Calculated properties

When SrIrNi (space group Imma) (-0.8% [100] uniaxial strain) is calculated with r2SCAN, the lattice constant a is 5.205 Å, the lattice constant b is 5.388 Å, the lattice constant c is 7.607 Å, the density is 10.54 g/cm³, the mean distance to the nearest neighbour is 2.783 Å and the shortest distance from Ni to its first shell of neighbours is 2.669 Å.
When FeCuSi (space group Cmcm) is calculated with PBEsol, the lattice constant a is 3.933 Å, the lattice constant b is 6.814 Å, the lattice constant c is 4.976 Å, the density is 7.345 g/cm³, the mean distance to the nearest neighbour is 2.342 Å and the shortest distance from Fe to its first shell of neighbours is 2.488 Å.
We ran r2SCAN on AuAlTeSe (space group P4mm) and found that its lattice constant a is 3.957 Å, its lattice constant c is 11.42 Å, its density is 7.993 g/cm³, its mean distance to the nearest neighbour is 2.661 Å, its shortest distance from Au to its first shell of neighbours is 2.798 Å and its longest distance from Au to its first shell of neighbours is 3.158 Å.
In experiments on AgGaO2 (Pna21), a = 5.562, b = 7.147, c = 5.469 Å (synchrotron powder XRD, on the paper's own axes). When AgGaO2 (space group Pna21) (+1% (100) biaxial strain) is calculated with r2SCAN, the lattice constant a is 5.435 Å, the lattice constant b is 7.248 Å, the lattice constant c is 5.582 Å, the density is 6.331 g/cm³, the mean distance to the nearest neighbour is 1.969 Å and the shortest distance from Ga to its first shell of neighbours is 1.847 Å.
When Cs2TlAlCl6 (space group Fm-3m) (+1.5% (111) biaxial strain) is calculated with HSE06, the lattice constant a is 10.89 Å, the density is 3.650 g/cm³, the mean distance to the nearest neighbour is 2.701 Å, the shortest distance from Cl to its first shell of neighbours is 2.339 Å, the longest distance from Cl to its first shell of neighbours is 2.339 Å and the strain normal to the (111) plane is -1.707 %.
We ran r2SCAN on Ta2NbTe4 (space group Pm) and found that its lattice constant a is 10.79 Å, its lattice constant b is 3.645 Å, its lattice constant c is 10.80 Å, its density is 8.714 g/cm³, its mean distance to the nearest neighbour is 2.806 Å and its β of the conventional cell is 120.0 °.
We ran HSE06 on B6NP5 (space group Pmm2) (+1.5% (001) biaxial strain) and found that its lattice constant a is 3.150 Å, its lattice constant b is 9.461 Å, its lattice constant c is 4.339 Å, its density is 3.002 g/cm³, its mean distance to the nearest neighbour is 1.841 Å and its shortest distance from B to its first shell of neighbours is 1.606 Å.
We ran HSE06 on Cd4Hg2SeTe5 (space group Cm) (P = 2 GPa) and found that its lattice constant a is 16.76 Å, its lattice constant b is 4.526 Å, its lattice constant c is 10.78 Å, its density is 6.609 g/cm³, its mean distance to the nearest neighbour is 2.744 Å and its shortest distance from Cd to its first shell of neighbours is 2.637 Å.
We ran r2SCAN on GeIrF6 (space group R-3) and found that its lattice constant a is 5.064 Å, its lattice constant c is 13.87 Å, its density is 6.128 g/cm³ and its mean distance to the nearest neighbour is 1.889 Å.
When Ni5Cu (space group P-6m2) (+1.5% (0001) biaxial strain) is calculated with PBEsol, the lattice constant a is 2.490 Å, the lattice constant c is 12.01 Å, the density is 9.190 g/cm³, the mean distance to the nearest neighbour is 2.452 Å, the shortest distance from Cu to its first shell of neighbours is 2.490 Å and the longest distance from Cu to its first shell of neighbours is 2.502 Å.
We ran r²SCAN+rVV10 on Cu2Se3 (space group Cmcm) (+2.4% (010) biaxial strain) and found that its lattice constant a is 6.445 Å, its lattice constant b is 12.45 Å, its lattice constant c is 5.409 Å, its density is 5.573 g/cm³, its mean distance to the nearest neighbour is 2.415 Å and its shortest distance from Cu to its first shell of neighbours is 2.454 Å.
We ran r2SCAN on TaW3Mo4Ru4Pt4 (space group Immm) and found that its lattice constant a is 7.824 Å, its lattice constant b is 7.829 Å, its lattice constant c is 7.830 Å, its density is 15.93 g/cm³, its mean distance to the nearest neighbour is 2.737 Å and its shortest distance from W to its first shell of neighbours is 2.718 Å.
We ran r2SCAN on Ga4BNP4 (space group R3m) and found that its lattice constant a is 3.603 Å, its lattice constant c is 44.46 Å, its density is 4.262 g/cm³ and its mean distance to the nearest neighbour is 2.125 Å.
We ran HSE06+D3 on CSe2 (space group Pbcn) (P = 2 GPa) and found that its lattice constant a is 5.830 Å, its lattice constant b is 7.564 Å, its lattice constant c is 7.061 Å, its density is 3.626 g/cm³, its mean distance to the nearest neighbour is 1.684 Å and its mean distance from the Se site to its first shell of neighbours is 1.684 Å.
When Eu2MgZnAl6 (space group C222) is calculated with PBEsol, the lattice constant a is 6.036 Å, the lattice constant b is 11.36 Å, the lattice constant c is 6.050 Å, the density is 4.449 g/cm³, the mean distance to the nearest neighbour is 2.718 Å and the shortest distance from Zn to its first shell of neighbours is 2.583 Å.
We ran r²SCAN+rVV10 on PbZnSSe (space group R3m) (P = 2 GPa) and found that its lattice constant a is 3.901 Å, its lattice constant c is 71.11 Å, its density is 6.119 g/cm³, its mean distance to the nearest neighbour is 2.509 Å, its shortest distance from Se to its first shell of neighbours is 2.388 Å and its longest distance from Se to its first shell of neighbours is 2.793 Å.
When CoAuCu4Sn6 (space group P-3m1) is calculated with r2SCAN, the lattice constant a is 4.114 Å, the lattice constant c is 15.47 Å, the density is 8.953 g/cm³ and the mean distance to the nearest neighbour is 2.598 Å.
We ran r²SCAN+D3(BJ) on TaW3Se7Te (space group P3m1) and found that its lattice constant a is 3.358 Å, its lattice constant c is 26.37 Å, its density is 9.110 g/cm³ and its mean distance to the nearest neighbour is 2.561 Å.
When V8MnAu2Al (space group Pmmm) is calculated with PBE, the lattice constant a is 4.825 Å, the lattice constant b is 4.827 Å and the lattice constant c is 14.61 Å.
When PdSeBr (space group C2/m) is calculated with r²SCAN+rVV10, the lattice constant a is 13.38 Å, the lattice constant b is 3.534 Å, the lattice constant c is 7.314 Å, the density is 6.063 g/cm³, the mean distance to the nearest neighbour is 2.442 Å and the β of the conventional cell is 122.8 °.
When Ba2Mg2Sb3 (space group C2/m) (+1% [001] uniaxial strain) is calculated with HSE06, the lattice constant a is 18.24 Å, the lattice constant b is 4.818 Å, the lattice constant c is 13.64 Å, the density is 4.738 g/cm³, the mean distance to the nearest neighbour is 3.055 Å and the shortest distance from Mg to its first shell of neighbours is 2.828 Å.
We ran r2SCAN on Ba2YZrO6 (space group C2/m) (P = 20 GPa) and found that its lattice constant a is 10.09 Å, its lattice constant b is 5.771 Å, its lattice constant c is 5.933 Å, its density is 6.526 g/cm³, its mean distance to the nearest neighbour is 2.149 Å and its shortest distance from Zr to its first shell of neighbours is 2.036 Å.
In experiments on unstrained Pu3Al (SrPb3 type, P4/mmm), the density is 13.45 g/cm³ (X-ray diffraction). We ran PBEsol on Pu3Al (space group P4mm) (+3.6% (001) biaxial strain) and found that its lattice constant a is 4.725 Å, its lattice constant c is 3.526 Å, its density is 16.01 g/cm³, its mean distance to the nearest neighbour is 2.670 Å, its shortest distance from Al to its first shell of neighbours is 2.921 Å and its longest distance from Al to its first shell of neighbours is 3.407 Å.
In the lab, As2S3 (P-1) shows a = 5.758, b = 8.717, c = 10.268 Å (single crystal, single-crystal X-ray diffraction, on the paper's own axes). In the lab, unstrained As2S3 (orpiment, P21/c) shows a density of 3.43 g/cm³ (298 K). We ran HSE06+D3 on As2S3 (space group P-1) (+1.5% [010] uniaxial strain) and found that its lattice constant a is 5.763 Å, its lattice constant b is 8.985 Å, its lattice constant c is 10.65 Å, its density is 3.153 g/cm³, its mean distance to the nearest neighbour is 2.251 Å and its shortest distance from S to its first shell of neighbours is 2.244 Å.
When TiNiGeSi (space group Pmn21) is calculated with r2SCAN, the lattice constant a is 3.824 Å, the lattice constant b is 5.639 Å, the lattice constant c is 5.050 Å, the density is 6.321 g/cm³ and the mean distance to the nearest neighbour is 2.415 Å.
When Zn2LaBiO6 (space group R-3) is calculated with HSE06, the lattice constant a is 5.421 Å, the lattice constant c is 16.75 Å, the density is 6.713 g/cm³, the mean distance to the nearest neighbour is 2.052 Å, the shortest distance from La to its first shell of neighbours is 2.426 Å and the longest distance from La to its first shell of neighbours is 2.426 Å.
When YScAu2Cd2 (space group P4/mmm) (+1.5% (110) biaxial strain) is calculated with r2SCAN, the lattice constant a is 3.693 Å, the lattice constant c is 9.410 Å, the density is 9.743 g/cm³, the mean distance to the nearest neighbour is 2.994 Å, the shortest distance from Au to its first shell of neighbours is 2.969 Å and the longest distance from Au to its first shell of neighbours is 3.693 Å.
Measurements on Mg2SnO4 (spinel, Fd-3m) find a density of 4.864 g/cm³ (X-ray density). When Mg2SnO4 (space group C2/m) is calculated with r2SCAN, the lattice constant a is 10.81 Å, the lattice constant b is 3.168 Å, the lattice constant c is 5.133 Å, the density is 4.808 g/cm³, the mean distance to the nearest neighbour is 1.971 Å and the β of the conventional cell is 114.6 °.
When Rb3ReO4 (space group Imm2) (+2.4% uniaxial strain along [001]) is calculated with PBEsol, the lattice constant a is 6.384 Å, the lattice constant b is 9.057 Å, the lattice constant c is 6.123 Å, the density is 4.752 g/cm³, the mean distance to the nearest neighbour is 2.159 Å and the mean transverse strain is -0.338 %.
When SrPbGe2O6 (space group Fm-3m) (+1.5% [111] uniaxial strain) is calculated with HSE06, the lattice constant a is 7.661 Å, the density is 7.922 g/cm³, the mean distance to the nearest neighbour is 2.071 Å, the shortest distance from O to its first shell of neighbours is 1.915 Å, the longest distance from O to its first shell of neighbours is 1.916 Å and the mean transverse strain is -0.254 %.
We ran r2SCAN on Ce3Co2Zn2 (space group C2/m) and found that its lattice constant a is 11.30 Å, its lattice constant b is 3.500 Å, its lattice constant c is 7.537 Å, its density is 7.793 g/cm³, its mean distance to the nearest neighbour is 2.530 Å and its β of the conventional cell is 106.9 °.
When YBiO2Se (space group Cmcm) is calculated with HSE06, the lattice constant a is 5.441 Å, the lattice constant b is 12.08 Å, the lattice constant c is 5.435 Å, the density is 7.603 g/cm³, the mean distance to the nearest neighbour is 2.458 Å and the shortest distance from O to its first shell of neighbours is 2.252 Å.